Computed values

compound, space group, system, functional, remark, result, observed
monoclinic ScInGa₂Al₄P₈, #6, -, r²SCAN, -, ΔHf -0.66 eV per atom, -
rhombohedral MgInAlO₄, #160, "(112̄0) face, film thickness 6.6 Å", GGA-PBE, doubtful: it includes the strain energy of another functional's geometry, surface energy σ 1.22 J m-2, -
trigonal Ge₇C, #156, -, r²SCAN, -, DOS near EF (about ±0.4 eV) 0.104 states/eV per atom, -
monoclinic HfO2, P21/c, "(001) surface, 5.2 Å film", HSEsol, "doubtful: the cells may differ in a second way, such as a distortion that only some of them made, so their differences needn't come from the stated change", calculated electronic band gap 5.82 eV, bulk HfO2 (P21/c): band gap 5.9 eV
monoclinic Sn₂SeTe, #12, "(100) face, film thickness 14.2 Å", HSE, "doubtful: the step to a band edge, which was taken from another method's bands, may not hold here", ionization potential (IP) 4.10 eV, -
tetragonal calcium copper oxychloride, #139, "(100) face, film thickness 9.6 Å", r²SCAN, doubtful: it includes the strain energy of another functional's geometry, surface energy σ 0.93 J m-2, -
cubic sodium hydride, #225, "(001) face, film thickness 21.5 Å", r²SCAN, -, surface energy σ 0.26 J m-2, -
monoclinic Li₂GaAlO₄, #12, -, GGA-PBEsol, -, a 9.686 Å; cell length b 2.856 Å; c 4.960 Å, -